{"formula": "rhombohedral InGaScAlO6", "sg": "R3", "case": "+3% uniaxial strain along [0001], other dimensions held", "xc": "PBE", "energy difference ΔE with respect to the unstrained lattice [meV atom⁻¹]": 7.724, "uniaxial stress σ (positive in tension) [GPa]": 7.863}
{"formula": "orthorhombic CsTiOSe", "sg": "Pmm2", "xc": "LDA", "cell volume per atom [Å3/atom]": 25}
{"formula": "tetragonal VWO5", "sg": "I4mm", "xc": "CHGNet 0.3.0 (machine-learned potential)", "remark": "without LO-TO splitting", "highest phonon wavenumber at q = 0 (without LO–TO splitting) [cm⁻¹]": 1009}
{"formula": "cubic TaCo3", "sg": "Pm-3m", "case": "on the lattice of TaRu3", "xc": "LDA", "net magnetic moment μ [μB/atom]": 0.4}
{"formula": "Ga2TeSe", "case": "nanosheet, +1% biaxial strain in its plane", "xc": "PBE", "remark": "doubtful", "electron affinity (EA) [eV]": 4.5}
{"formula": "rhombohedral Zn5S4Se", "sg": "R3m", "xc": "PBEsol+U", "computed band gap E_g [eV]": 1.7}
{"formula": "trigonal MoSeTe", "sg": "P-3m1", "case": "-1.2% biaxial strain in the (0001) plane", "xc": "PET-OMAD-S+D3(BJ) (machine-learned potential)", "wavenumber of the lowest-lying optical phonon at the Brillouin zone centre (negative if imaginary) [cm⁻¹]": 32.74}
{"formula": "Mo6SbS8", "sg": "R-3", "case": "+3% biaxial strain in the (0001) plane", "xc": "PBEsol", "DOS within ~0.4 eV of E_F [states/eV per atom]": 0.451, "energy difference ΔE with respect to the unstrained lattice [meV atom⁻¹]": 13.72, "average in-plane stress (tensile positive) [GPa]": 3.852}
{"formula": "R8 Ge", "case": "+3% biaxial strain in the (0001) plane", "expt.": "unstrained Ge (Fd-3m): volume 22.64 Å³/atom (298 K, diffraction)", "xc": "PET-OMAD-S (machine-learned potential)", "cell volume per atom [Å3/atom]": 21}
{"formula": "Sr2MnVO5", "sg": "Ima2", "xc": "r2SCAN", "largest on-site spin moment [μB]": 4.170}
{"formula": "α-Si3N4", "sg": "P31c", "expt.": "optical gap 5.6 eV (powder, diffuse reflectance edge)", "xc": "HSE06", "computed band gap E_g [eV]": 6.1}
{"formula": "tetragonal Y2TiAlO6", "sg": "P4/mmm", "xc": "SevenNet-l3i5 (machine-learned potential)", "bulk modulus [GPa]": 204}
{"formula": "trigonal Al2S3", "sg": "P-3m1", "expt.": "Al2S3 (P61): band gap 4.1 eV", "xc": "PBE+D3(BJ)", "computed minimum direct energy gap [eV]": 1.811}
{"formula": "monoclinic Ga3AlAs4", "sg": "Pm", "case": "+1.5% shear strain between [001] and [100]", "xc": "GFN1-xTB (tight binding)", "energy difference ΔE with respect to the unstrained lattice [meV atom⁻¹]": 0.359, "stress in shear [GPa]": 0.336}
{"formula": "tetragonal TlInClBr", "sg": "P4mm", "xc": "PBEsol", "E_form [eV per atom]": -0.8}
{"formula": "half-Heusler YPtBi", "xc": "r2SCAN", "cell volume per atom [Å3/atom]": 25}
{"formula": "MoS2", "case": "nanosheet, +3% uniaxial strain along a shortest lattice vector, other dimensions held", "xc": "HSE06", "E_vac − E_VBM [eV]": 6.3}
{"formula": "NaCoF4", "sg": "Cmmm", "case": "-0.5% biaxial strain in the (001) plane", "xc": "PBE", "largest on-site spin moment [μB]": 3.195}
{"formula": "hexagonal ReNbMo2S8", "sg": "P-6m2", "xc": "LDA", "net magnetic moment μ [μB/atom]": 0.0}
{"formula": "orthorhombic W2MoO9", "sg": "Cmmm", "xc": "PBE", "polycrystalline shear modulus in the Voigt-Reuss-Hill approximation [GPa]": 109.1, "Hill-averaged Young's modulus [GPa]": 270.0, "Poisson's ratio (Hill)": 0.237, "v_L (polycrystal) [km/s]": 7.601, "polycrystalline shear wave velocity [km/s]": 4.463}
{"formula": "rhombohedral Sc2InAlO6", "sg": "R3", "xc": "LDA", "remark": "doubtful: it includes the strain energy of another functional's geometry", "E_form [eV per atom]": -3.2}
{"formula": "Ga3P2As", "sg": "I-4m2", "case": "on the lattice of In3P2As", "xc": "GFN1-xTB (tight binding)", "C44 [GPa]": 28.22, "Poisson's ratio (Hill)": 0.145, "v_L (polycrystal) [km/s]": 4.210, "polycrystalline shear wave velocity [km/s]": 2.713, "elastic Debye temperature θ_D [K]": 295.4}
{"formula": "cubic InSe", "sg": "F-43m", "xc": "PBE+D3(BJ)", "DOS within ~0.2 eV of E_F [states/eV per atom]": 0.593, "average electron speed at the Fermi level [10⁵ m/s]": 4.791, "energy relative to the P-6m2 phase [meV atom⁻¹]": 258.5}
{"formula": "alpha-quartz SiO2", "sg": "P3221", "case": "+2.4% biaxial strain in the (0001) plane, other dimensions held", "expt.": "unstrained SiO2 (P42/mnm): optical gap 8.75 eV (single crystal, 290 K, optical absorption threshold)", "xc": "r2SCAN", "computed minimum direct energy gap [eV]": 6.735}
{"formula": "monoclinic Ta3MoSi4", "sg": "Pm", "xc": "PBE", "density ρ [g/cm³]": 10.25, "average nearest-neighbor distance ⟨d_NN⟩ [Å]": 2.534, "lattice parameter a [Å]": 4.913, "unit-cell edge length b [Å]": 3.993, "lattice parameter c [Å]": 6.202, "conventional unit cell angle β [degrees]": 90.75}
{"formula": "orthorhombic Ca2ZrTiO6", "sg": "Pmm2", "xc": "MACE-MPA-0+D3(BJ) (machine-learned potential)", "cell volume per atom [Å3/atom]": 14}
{"formula": "hexagonal MnPtGa", "sg": "P63/mmc", "case": "spins alternating (10-10) planes", "xc": "LDA", "DOS within ~0.4 eV of E_F [states/eV per atom]": 0.662, "largest on-site spin moment [μB]": 3.476}
{"formula": "FeNbAs2Cl2", "sg": "P-6m2", "case": "no spin", "xc": "PBE+D3(BJ)", "DOS within ~0.4 eV of E_F [states/eV per atom]": 0.558, "energy relative to the ferromagnetically initialized state [meV per Fe atom]": 6.17}
{"formula": "zinc-blende GaP", "sg": "F-43m", "expt.": "volume 20.24 Å³/atom (diffraction)", "xc": "PBEsol", "cell volume per atom [Å3/atom]": 20}
{"formula": "tetragonal MnFe3", "sg": "P4/mmm", "case": "+3% biaxial strain in the (100) plane", "xc": "PBEsol", "cell volume per atom [Å3/atom]": 11}
{"formula": "Hg4ZnTe5", "sg": "Imm2", "xc": "LDA", "cell volume per atom [Å3/atom]": 32}
{"formula": "monoclinic PbPdCo2O4", "sg": "P2/m", "case": "+1.5% uniaxial strain along [010]", "xc": "PET-OMat-S (machine-learned potential)", "cell volume per atom [Å3/atom]": 12}